First-principles data

compound & symmetry & case & functional & remark & volume per atom [A^3/atom] & experiment \\
\hline
Ba3MgO (barium magnesium oxide) & Pm-3m & - & r2SCAN meta-GGA & - & 35.0 & - \\
MgAcGeBr & R-3m & - & SevenNet-0+D3(BJ) (machine-learned potential) & - & 28.8 & - \\
CuSiS3 & Pmma & - & rVV10 & - & 21.0 & - \\
ordered In0.6Al0.4Sb0.4As0.6 & R3m & - & HSE06 hybrid DFT & - & 28.7 & - \\
MgK2ZnH5F & I4mm & - & r2SCAN meta-GGA & - & 12.3 & - \\
chalcopyrite ZnSiP2 & I-42d & -1% uniaxial strain along [110] & r2SCAN meta-GGA & - & 18.8 & - \\
ordered In0.5Ga0.5As0.75Sb0.25 & P3m1 & at 1 GPa & r2SCAN meta-GGA & - & 26.7 & - \\
cubic Ba2BiTaO6 & - & - & HSE06 hybrid DFT & - & 15.9 & - \\
V2Al & Cmcm & - & r²SCAN+D3(BJ)-ATM & - & 13.7 & - \\
LaGaSe2 (lanthanum gallium selenide) & P21/m & - & DFT (PBEsol) & - & 23.9 & - \\
MgCd5S6 (magnesium cadmium sulfide) & Cm & -3.6% biaxial strain in the (010) plane & r2SCAN meta-GGA & - & 24.0 & - \\
Gd3GaO (gadolinium gallium oxide) & Pm-3m & -1.2% uniaxial strain along [001] & HSE06 hybrid DFT & not the ground state & 21.7 & - \\
intermetallic NbRh2Pd & P4/mmm & - & r2SCAN meta-GGA & - & 14.7 & - \\
Ta2PdSi2 (tantalum palladium silicide) & Immm & - & r²SCAN+SOC & - & 15.0 & - \\
As4Se3 & R-3m & at 4.5 GPa & MACE-MPA-0+D3(BJ) (machine-learned potential) & - & 20.7 & - \\
MoPt2-type VPt2 & Immm & -1% biaxial strain in the (001) plane & DFT (PBEsol) & - & 14.0 & unstrained VPt2 (Immm): volume 14.39 Å³/atom (diffraction) \\